With HSE06@PBE, we obtain for ordered NaSbTe0.5Se1.5 (Pm) (biaxially strained by -3% in the (001) plane, cell otherwise fixed) a calculated band gap of 1.25 eV.
Calculations on TaVS5 (Pm) (at 0.5 GPa) with DFT (PBE) yield a cell parameter a of 4.613 angstrom, a lattice parameter b of 4.404 angstrom, a cell length c of 7.504 angstrom, a volumetric mass density of 4.278 g/cm^3, an average distance from each atom to its closest neighbor of 2.315 angstrom and a minimum first-shell distance around S of 2.215 angstrom.
Calculations on AuGaAlP3 (P3m1) with DFT (PBEsol) yield a volumetric mass density of 5.261 g/cm^3, an average distance from each atom to its closest neighbor of 2.350 angstrom, a cell parameter a of 3.820 angstrom, a cell length c of 9.657 angstrom and a mean distance between the gold site and the 4 closest atoms of 2.400 angstrom.
With DFT (PBEsol), we obtain for AgLiCl2 (R-3m) a calculated minimum direct band gap of 2.873 eV.
Calculations on ZrZnCu2S4 (I-4) with PBE+rVV10L (remark: doubtful: it includes the strain energy of another functional's geometry) yield an E_f of -0.83 eV per atom.
Calculations on InGa3O6 (R3) with DFT (PBEsol) yield a mean atomic volume of 10.4 A^3/atom.
With PET-MAD-S 1.6 (machine-learned potential), we obtain for ReGe2 (C2/m) a mean atomic volume of 16.2 A^3/atom.
Calculations on Zn2Ni5Fe3 (P4/mmm) (biaxially strained by -1.5% in the (001) plane) with DFT (PBE) yield a cell parameter a of 2.541 angstrom, a cell length c of 17.78 angstrom, a volumetric mass density of 8.559 g/cm^3, an average distance from each atom to its closest neighbor of 2.510 angstrom, a minimum first-shell distance around Fe of 2.497 angstrom and a distance from iron to the furthest atom in its first coordination sphere of 2.541 angstrom.
Calculations on Ta3NbC4 (Fmmm) with DFT (PBEsol) yield a calculated band gap of 0.00 eV.
Calculations on MnCdSe2 (Pm) with DFT (PBEsol) (remark: doubtful) yield a hole eff. mass (directional harmonic avg.) of 0.395 m_0.
Calculations on Tl2CO3 (P63/mcm) with rSCAN yield a mean atomic volume of 16.6 A^3/atom.
Calculations on a sheet of ordered In0.5Ga0.5Te with HSE06@PBE (remark: doubtful) yield an E_vac − E_VBM of 5.75 eV.
Calculations on SnSi2CGe2 (P3m1) (P = 2 GPa) with DFT (PBEsol) yield a volumetric mass density of 5.459 g/cm^3, an average distance from each atom to its closest neighbor of 2.332 angstrom, a minimum first-shell distance around C of 1.849 angstrom, a distance from carbon to the furthest atom in its first coordination sphere of 2.267 angstrom and a relative volume variation of -11.30 %.
With DFT (PBE), we obtain for Fe3Co4Ni2Si3 (P-3m1) (+1% biaxial strain in the (0001) plane) an out-of-plane strain ε_⊥ for the (0001) orientation of -0.917 %.
With DFT (PBE), we obtain for TaSi3C2Ge2 (P3m1) a volumetric mass density of 5.958 g/cm^3, an average distance from each atom to its closest neighbor of 2.146 angstrom, a cell parameter a of 3.023 angstrom, a cell length c of 15.31 angstrom and a mean distance between the Ta site and its first-shell neighbors of 2.108 angstrom.
With rev-vdW-DF2, we obtain for FeSe (Cmme) (+1.5% uniaxial strain along [010]) a cell parameter a of 5.093 angstrom, a lattice parameter b of 5.257 angstrom, a cell length c of 5.526 angstrom, a volumetric mass density of 6.052 g/cm^3, an average distance from each atom to its closest neighbor of 2.333 angstrom and a minimum first-shell distance around Fe of 2.333 angstrom. Measurements on FeSe (Cmme) find a = 5.309, b = 5.331, c = 5.487 Å (50 K, neutron powder diffraction, on the paper's own axes). Measurements on unstrained FeSe (P4/nmm) find a density of 6.7 g/cm³ (300 K).